ZnBeS2 in P3m1, uniaxial [1-100] strain of -1% / MACE-MPA-0 (machine-learned potential) / cell volume per atom: 17.3 Å³/atom
LaTaSi3 in P63/mmc / HSE06 (remark: doubtful: it includes the strain energy of another functional's geometry) / formation enthalpy: -0.67 eV per atom
ordered In0.625Al0.375As in Cm / HSE06 / calculated minimum direct band gap: 1.120 eV
BeTe in R-3m / rVV10 / cell volume per atom: 23.8 Å³/atom
ordered Cd2SnSe0.5Te2.5 in P3m1 / MACE-MPA-0 (machine-learned potential) / lowest zone-center optical phonon frequency (negative if imaginary): 11.24 cm-1
SrSiO3 in Pm-3m, at 15 GPa / AM05 / lowest zone-center optical phonon frequency (negative if imaginary): 274.1 cm-1 / relative permittivity εr (electronic contribution, averaged over directions): 3.904 / directionally averaged long-wavelength refractive index: 1.976 / birefringence Δn (ne − no): 0.000 [expt.: SrSiO3 (monoclinic) at ambient pressure: refractive index = 1.599 (at 589 nm, smaller of two listed indices)]
RuFrCl2F4 in P-1 / PBEsol+SOC (remark: not the ground state) / calculated energy gap: 0.51 eV
GaIn4LuN6 in C2/m / RS-DDH / calculated energy gap: 0.94 eV
ordered Ti0.75Zr0.25 in P-6m2 / r2SCAN-L / cell volume per atom: 18.8 Å³/atom
GaRbBr2Cl in P-1 / r2SCAN+D3(BJ)-ATM (remark: doubtful) / directional harmonic mean hole mass ⟨1/mh*⟩⁻¹: 1.934 m_0
4H-GaSe, uniaxial [11-20] strain of +1% / HSE06+D3(BJ) / calculated minimum direct band gap: 1.769 eV [expt.: GaSe (P63mc): band gap = 3.5 eV (film, 1 layer, 77 K, scanning tunnelling spectroscopy)]
Sn2ZrSe6 in R-3 / r2SCAN+D3(BJ) / compression modulus: 30 GPa
WO3 in Pm-3m, +3.6% biaxial strain in the (111) plane, other dimensions held / HSE06 / calculated minimum direct band gap: 2.529 eV / E_strained − E_unstrained: 59.76 meV atom⁻¹ / mean biaxial stress (tension positive): 18.25 GPa [expt.: unstrained WO3 (P21/c): smallest direct gap = 3.5 eV (direct optical gap, photoelectrochemical)]
Ca4PCl5 in C2/m / LDA / calculated minimum direct band gap: 1.775 eV
Cu2HfY in P4/mmm / PBEsol / cell volume per atom: 18.2 Å³/atom
ordered In0.25Ga0.25Al0.5As0.5Sb0.5 in P2 / HSE06 / cell volume per atom: 27.3 Å³/atom
SrAl2O4 in C2, +1.5% biaxial strain in the (010) plane, other dimensions held / r2SCAN / mean nearest-neighbour (NN) spacing: 1.867 Å / min. Sr–1NN distance: 2.528 Å / longest Sr–neighbour distance in the first coordination sphere: 2.755 Å
MgBaSbF in P4/nmm / r2SCAN / ρ_calc: 4.811 g/cm³ / mean nearest-neighbour (NN) spacing: 2.777 Å / a-axis lattice constant: 4.606 Å / unit cell dimension c: 9.839 Å / average of the 4 shortest interatomic distances from the Sb site: 2.878 Å [expt.: a = 4.573, c = 9.818 Å (LaOAgS-type (1111) tetragonal, 293 K, powder XRD)]
delta-Ni2Al3 / HSE06 (remark: without LO-TO splitting) / maximum zone-center phonon frequency (no LO-TO splitting): 377 cm-1
Mg2HgZnTe4 in P-4m2 / MS2 (remark: doubtful: it includes the strain energy of another functional's geometry) / formation enthalpy: -0.60 eV per atom
InAg2Ca in Fm-3m, under 3 GPa / r2SCAN / cell volume per atom: 20.6 Å³/atom
Au2V in Immm / HSE06 (remark: not the ground state; doubtful: it relaxed to a cell whose proportions differ from the given one's by over 8%) / lowest zone-center optical phonon frequency (negative if imaginary): 103.7 cm-1
Ca2HgZnTe4 in R3m / r2SCAN / electron effective mass m*: 0.12 m_0
InLuOSe2 in P4/nmm / PBEsol (remark: without LO-TO splitting) / maximum zone-center phonon frequency (no LO-TO splitting): 509 cm-1